{"compound": "PbSnHf2O6", "space_group": "P4/mmm, tetragonal", "system": "external pressure of 6 GPa", "method": "PBEsol", "change in volume [%]": -3.038}
{"compound": "TlCu4Se3", "space_group": "P4/mmm", "method": "revPBE", "density of states within about 0.2 eV of the Fermi level [states/eV per atom]": 0.442}
{"compound": "SrZnSbF", "space_group": "P4/nmm", "method": "PBEsol", "volume [Å³/atom]": 21.1}
{"compound": "ZrNbC", "space_group": "P2/m, monoclinic", "method": "PBE", "density of states within about 0.2 eV of the Fermi level [states/eV per atom]": 0.644}
{"compound": "AgCu5I6", "space_group": "Pm", "system": "+1.5% uniaxial strain along [010]", "method": "HSE06+D3(BJ)", "theoretical smallest direct gap [eV]": 2.483}
{"compound": "ScInN2", "space_group": "R-3m", "system": "-1.6% biaxial strain in the (0001) plane", "method": "PET-OMat-S+D3(BJ) (machine-learned potential)", "volume [Å³/atom]": 11.7}
{"compound": "HfCo2PtSi4", "space_group": "Pm", "method": "PBE", "density of states within about 0.2 eV of the Fermi level [states/eV per atom]": 0.443}
{"compound": "PdNi7Ge4Si4", "space_group": "Pm, monoclinic", "method": "PBE", "density of states within about 0.4 eV of the Fermi level [states/eV per atom]": 0.315}
{"compound": "rock-salt gadolinium monosulfide", "system": "+3% (11-20) biaxial strain", "method": "SevenNet-0 (machine-learned potential)", "energy relative to the unstrained cell [meV/atom]": 15.01, "mean in-plane stress, positive in tension [GPa]": 3.631}
{"compound": "WSSe", "system": "2D form", "method": "PBEsol", "theoretical band gap [eV]": 1.67}
{"compound": "Cu2FeSiTe4", "space_group": "Fmm2", "system": "-1.6% biaxial strain in the (001) plane", "method": "PBEsol", "theoretical band gap [eV]": 0.00}
{"compound": "In5AlN6", "space_group": "Cm, monoclinic", "system": "external pressure of 10 GPa", "method": "HSE06@PBE", "theoretical smallest direct gap [eV]": 1.351}
{"compound": "AgCu2Al", "space_group": "Imm2", "method": "EAM (force field)", "volume [Å³/atom]": 14.7}
{"compound": "Sr2NiTeO6", "space_group": "I4/m", "observed": "Sr2NiTeO6 (C2/m): band gap 3.97 eV (powder, diffuse reflectance)", "method": "HSE06", "remark": "not the ground state", "theoretical band gap [eV]": 3.26}
{"compound": "GeSc4Te7", "space_group": "P-3m1, trigonal", "system": "-1.6% (0001) biaxial strain", "method": "rev-vdW-DF2", "lattice constant a [Å]": 4.062, "lattice constant c [Å]": 23.98, "density [g/cm³]": 5.553, "mean distance to the nearest neighbour [Å]": 2.873, "shortest distance from Te to its first shell of neighbours [Å]": 2.824, "longest distance from Te to its first shell of neighbours [Å]": 3.035}
{"compound": "Mn3AlC", "space_group": "Pm-3m", "system": "no spin", "method": "WC", "remark": "doubtful: it includes the strain energy of another functional's geometry", "energy relative to the ferromagnetic start [meV per Mn atom]": 151.5}
{"compound": "bismutocolumbite (bismuth niobate)", "observed": "BiNbO4 (P-1): optical gap 3.36 eV (at an unstated temperature, by diffuse reflectance, on a polycrystal)", "method": "HSE06", "theoretical smallest direct gap [eV]": 4.460}
{"compound": "Cs", "space_group": "Im-3m", "observed": "volume 110.45 Å³/atom (5 K, diffraction)", "method": "PBE", "volume [Å³/atom]": 116.7}
{"compound": "BaNiSe2", "space_group": "R-3m, rhombohedral", "system": "+2% (0001) biaxial strain", "method": "PBEsol", "largest spin moment on one atom [μB]": 1.116, "energy relative to the unstrained cell [meV/atom]": 4.890, "mean in-plane stress, positive in tension [GPa]": 1.660}
{"compound": "ordered Si0.5Ge0.125Sn0.375", "space_group": "P2, monoclinic", "system": "uniaxial strain ∥ [010]: +3%", "method": "LDA", "density of states within about 0.2 eV of the Fermi level [states/eV per atom]": 0.053}
{"compound": "GeSb2SeTe3", "system": "2D form", "method": "HSE06@PBE", "theoretical band gap [eV]": 0.98}
{"compound": "ordered Mg0.5Zn0.5O", "space_group": "P4/mmm, tetragonal", "method": "PBE", "volume [Å³/atom]": 9.9}
{"compound": "magnesium silicon nitride", "space_group": "R-3m, rhombohedral", "method": "PBEsol", "formation energy [eV/atom]": -1.26}
{"compound": "3R-MoSSe", "system": "-1% (0001) biaxial strain", "observed": "MoSSe (P3m1): optical gap 1.68 eV (film, 1 layer, photoluminescence)", "method": "HSE06@PBE", "theoretical band gap [eV]": 1.14}
{"compound": "Pd3Fe", "space_group": "R-3m, rhombohedral", "system": "constrained to the Ni3Fe lattice", "observed": "unstrained Pd3Fe (AuCu3 type, Pm-3m): ordered moment 2.73 μB (for Fe, literature value, atomic order possibly incomplete)", "method": "revTPSS", "density of states within about 0.2 eV of the Fermi level [states/eV per atom]": 0.878, "mean Fermi velocity [10⁵ m/s]": 4.516, "spin polarisation near the Fermi level [%]": 7.16, "largest spin moment on one atom [μB]": 2.464}
{"compound": "tantalum tetratelluride", "space_group": "P4/mcc, tetragonal", "method": "PBEsol", "remark": "without LO-TO splitting", "highest zone-center phonon frequency [cm-1]": 181}
{"compound": "MgZn3O4", "space_group": "P-43m", "system": "+3% uniaxial strain along [001]", "method": "PET-MAD-S 1.6+D3(BJ) (machine-learned potential)", "volume [Å³/atom]": 11.7}
{"compound": "iron(II) tantalate", "space_group": "P4_2/mnm, tetragonal", "system": "without spin polarization", "method": "mBJ", "theoretical band gap [eV]": 2.15}
{"compound": "YSc2AlN4", "space_group": "Pmmm", "method": "PET-OMat-S (machine-learned potential)", "volume [Å³/atom]": 11.7}
{"compound": "ScAlP2", "space_group": "P3m1, trigonal", "system": "external pressure of 4 GPa", "method": "HSE06", "theoretical smallest direct gap [eV]": 2.655}
{"compound": "ZrSi2O6", "space_group": "C222, orthorhombic", "system": "external pressure of 3 GPa", "method": "SevenNet-0 (machine-learned potential)", "volume [Å³/atom]": 17.1}
{"compound": "SnSi2O6", "space_group": "C222, orthorhombic", "system": "external pressure of 2 GPa", "method": "rigid-ion Morse (force field)", "volume [Å³/atom]": 16.5}